Calculated properties

With r2SCANh, we obtain for Sc5Sn3 [P63/mcm] a lattice constant a of 8.407 Å and a unit cell dimension c of 6.093 Å. As measured, Sc5Sn3 (P63/mcm) has a = 8.35, c = 6.055 Å (diffraction).
Calculations on AlB2-type niobium diboride [No. 191] with HSE06 yield an enthalpy of formation of -0.8 eV atom⁻¹. In experiments on NbB2 (P6/mmm), the formation enthalpy is -219 kJ/mol (298 K, calorimetry).
With HSE06, we obtain for monazite lanthanum phosphate a second-order elastic constant C33 of 166 GPa, a second-order elastic constant C44 of 47.0 GPa and a second-order elastic constant C66 of 47.3 GPa.
Calculations on RbY(TeO3)2 [Pnma] (on the r2SCAN structure) with G0W0@PBE yield a calculated smallest direct band-gap energy Eg,dir of 5.13 eV.
Calculations on rock-salt EuS [Fm-3m] with PBE yield a net magnetic moment μ of 3.5 μ_B/atom. In the lab, EuS (Fm-3m) shows a saturation moment per atom of 3.5 μB (fcc).
With vdW-DF-cx, we obtain for B2 IrAl [Pm-3m] a lattice constant a of 2.996 Å. In the lab, it shows a = 2.983 Å (CsCl type).
With PBE+D3, we obtain for dolerophanite (copper oxysulfate) a V/N of 12 Å³ per atom. When it is measured, the volume is 11.94 Å³/atom (diffraction).
With revPBE+D3, we obtain for monoclinic tungsten dioxide a net magnetic moment μ of 0.0 μ_B/atom.
With B3LYP, we obtain for α-tantalum a second-order elastic constant C33 of 274 GPa, a second-order elastic constant C44 of 76.6 GPa and a second-order elastic constant C66 of 76.6 GPa. When Ta (Im-3m) is measured, the C44 is 82.5 GPa (bcc, 298 K).
With revPBE, we obtain for xenotime terbium phosphate an enthalpy of formation of -2.8 eV atom⁻¹. In experiments on it, the formation enthalpy is -1969 kJ/mol (powder, 298.15 K, oxide-melt solution calorimetry).
Calculations on rock-salt zirconium nitride with r2SCAN0 yield a V/N of 12 Å³ per atom. As measured, it has a volume of 11.99 Å³/atom (diffraction).
Calculations on zirconium disilicide (ZrSi2) [No. 63] with MS2 yield a bulk modulus of 131 GPa.
Calculations on chromium(II) orthosilicate (Cr2SiO4) [No. 70] with HSE06 yield a calculated smallest direct band-gap energy Eg,dir of 3.98 eV.
Calculations on K3NaSn3Se8 [No. 125] with optB86b-vdW yield a V/N of 30 Å³ per atom.
Calculations on Nd4InSbS9 [No. 96] with LDA (remark: 4f levels left out) yield a calculated energy band gap of 2.0 eV. As measured, Nd4InSbS9 (tetragonal) has a band gap of 2.12 eV.
With HSEsol, we obtain for c-boron nitride an electronic contribution to the dielectric constant of 4.40. In experiments on BN (F-43m), the electronic permittivity is 4.5 (zincblende).
Calculations on FeGe(OH)6 [No. 1] with r2SCAN+D4 yield a V/N of 7 Å³ per atom.
Calculations on C15 ZrCr2 [No. 227] with r2SCAN+D3 (remark: in its own antiferromagnetic order) yield a net magnetic moment μ of 0.0 μ_B/atom.
Calculations on Rh2TiSn [No. 139] with HSEsol yield an enthalpy of formation of -1.0 eV atom⁻¹.
Calculations on spinel zinc thiochromite [No. 227] with vdW-DF3-opt2 yield a spin moment of chromium of 2.58 μ_B.
Calculations on Zn2P2S6 [C2/m] with vdW-DF-cx yield a calculated smallest direct band-gap energy Eg,dir of 2.36 eV.
Calculations on Mn5Si3-type pentatitanium trisilicide with BEEF-vdW yield a spin moment of titanium of 0.00 μ_B.
Calculations on Ca3WO6 [P21/c] with HSE06 yield an enthalpy of formation of -2.9 eV atom⁻¹. When it is measured, the formation enthalpy is -2930.5 kJ/mol (298 K).
Calculations on corundum-type rhodium(III) oxide with revPBE yield a lattice constant a of 5.203 Å and a unit cell dimension c of 14.125 Å. Experiment gives it a = 5.11, c = 13.83 Å (D5_1 type (corundum)).
With MACE-MPA-0 (a learned potential that was trained on PBE), at its own relaxed structure and not DFT's, we obtain for GdPt [No. 62] an enthalpy of formation of -1.2 eV atom⁻¹. In the lab, GdPt (Pnma) shows a formation enthalpy of -218.6 kJ/mol, or -1.133 eV/atom (powder, direct synthesis calorimetry).
With r2SCAN, we obtain for benitoite (BaTiSi3O9) a calculated smallest direct band-gap energy Eg,dir of 3.71 eV.
With r2SCAN0, we obtain for layered perovskite lanthanum dititanate [No. 4] a calculated smallest direct band-gap energy Eg,dir of 5.64 eV. When La2Ti2O7 (P21) is measured, the optical gap is 4.0 eV.
Calculations on Ruddlesden–Popper Sr3Ti2O7 [No. 139] with HSE06+D3 yield a calculated energy band gap of 3.5 eV. Experimentally, it has a band gap of 3.2 eV (layered perovskite).
Calculations on UO2 [Fm-3m] with PBE yield a net magnetic moment μ of 0.7 μ_B/atom.
With PBE0, we obtain for β-strontium cyanamide a calculated smallest direct band-gap energy Eg,dir of 6.09 eV.
With r2SCANh, we obtain for NaSmP2S6 [No. 14] (remark: 4f levels left out) a calculated smallest direct band-gap energy Eg,dir of 3.89 eV.
Calculations on manganese metasilicate (MnSiO3) [No. 14] with PBE (remark: in its own antiferromagnetic order) yield a net magnetic moment μ of 0.0 μ_B/atom.